{"compound": "TiO2", "space_group": "P6222", "method": "rigid-ion Morse (force field)", "atomic volume [Å3/atom]": 19.2, "experiment": "TiO2 (P42/mnm): volume 10.41 Å³/atom (diffraction)"}
{"compound": "CaTi2Pb2", "space_group": "P4/nmm", "system": "at 2 GPa", "method": "PET-OMAD-S (machine-learned potential)", "atomic volume [Å3/atom]": 24.4}
{"compound": "moschelite (HgI)", "system": "+0.75% uniaxial strain along [100]", "method": "rev-vdW-DF2", "atomic volume [Å3/atom]": 36.0, "experiment": "unstrained HgI (I4/mmm): volume 35.39 Å³/atom (diffraction)"}
{"compound": "Ti2BSn", "space_group": "P63/mmc", "method": "DFT (PBEsol)", "atomic volume [Å3/atom]": 15.6}
{"compound": "Si3Ge2Sn", "space_group": "P3m1", "system": "-1.2% biaxial strain in the (10-10) plane", "method": "GFN1-xTB (tight binding)", "atomic volume [Å3/atom]": 23.8}
{"compound": "Al2Cu", "space_group": "Fm-3m", "system": "at 20 GPa", "method": "DFT (PBEsol)", "atomic volume [Å3/atom]": 13.7, "experiment": "Al2Cu (I4/mcm) at ambient pressure: volume 14.96 Å³/atom (diffraction)"}
{"compound": "hafnium vanadium niobium silicide Hf2VNbSi4", "space_group": "Pmmm", "method": "DFT (PBE)", "atomic volume [Å3/atom]": 16.0}
{"compound": "PdC6", "space_group": "P6/mmm", "method": "DFT (PBEsol)", "atomic volume [Å3/atom]": 9.4}
{"compound": "cadmium zinc mercury telluride Cd4ZnHgTe6", "space_group": "Pm", "method": "PET-OMat-S (machine-learned potential)", "atomic volume [Å3/atom]": 35.2}
{"compound": "ZrTi3O8", "space_group": "C222", "system": "+1.6% biaxial strain in the (010) plane", "method": "GFN1-xTB (tight binding)", "atomic volume [Å3/atom]": 10.9}
{"compound": "GeS", "space_group": "R3m", "system": "+1.5% biaxial strain in the (0001) plane", "method": "DFT-LDA", "atomic volume [Å3/atom]": 19.1, "experiment": "unstrained GeS (Pnma): volume 20.54 Å³/atom (diffraction)"}
{"compound": "BaCa2PAs", "space_group": "P4mm", "system": "+0.8% biaxial strain in the (100) plane", "method": "DFT (PBE)", "atomic volume [Å3/atom]": 37.2}
{"compound": "LaSO", "space_group": "Cmce", "system": "-1.5% biaxial strain in the (001) plane", "method": "r2SCAN meta-GGA", "atomic volume [Å3/atom]": 19.1, "experiment": "unstrained LaSO (Cmce): volume 19.43 Å³/atom (diffraction)"}
{"compound": "Pb2Ru2N3F3", "space_group": "Fmm2", "method": "DFT (PBE)", "remark": "doubtful", "atomic volume [Å3/atom]": 18.1}
{"compound": "scandium gallium nitride Sc3GaN4", "space_group": "P21/m", "method": "r2SCAN meta-GGA", "atomic volume [Å3/atom]": 11.0}
{"compound": "HfNb2WN2", "space_group": "P4mm", "method": "DFT (PBEsol)", "atomic volume [Å3/atom]": 13.0}
{"compound": "Cu3In4", "space_group": "I4/mmm", "system": "-1.5% biaxial strain in the (100) plane", "method": "PET-OMat-S (machine-learned potential)", "atomic volume [Å3/atom]": 19.8}
{"compound": "niobium cobalt iron sulfide Nb2CoFeS2", "space_group": "Pm", "method": "PET-OMat-S (machine-learned potential)", "atomic volume [Å3/atom]": 15.1}
{"compound": "Sn3Ge4Si5", "space_group": "P3m1", "method": "PET-OMAD-S (machine-learned potential)", "atomic volume [Å3/atom]": 24.2}
{"compound": "Ti2Ta2Ru5Al intermetallic", "space_group": "Amm2", "system": "+2% uniaxial strain along [001]", "method": "DFT (PBEsol)", "atomic volume [Å3/atom]": 14.6}
{"compound": "tantalum molybdenum nitride TaMo3N4", "space_group": "P2/m", "method": "DFT (PBE)", "atomic volume [Å3/atom]": 10.3}
{"compound": "δ-Ni5Ga3", "system": "+2% uniaxial strain along [100]", "method": "PET-OMat-S (machine-learned potential)", "atomic volume [Å3/atom]": 11.9, "experiment": "unstrained Ni5Ga3 (Cmmm): volume 11.92 Å³/atom (diffraction)"}
{"compound": "Li2ZnSnS4", "space_group": "I-42m", "system": "-1.5% uniaxial strain along [100]", "method": "DFT (PBE)", "atomic volume [Å3/atom]": 21.6}
{"compound": "CoCdH3", "space_group": "Cmcm", "system": "at 4 GPa", "method": "r2SCAN+rVV10", "atomic volume [Å3/atom]": 8.0}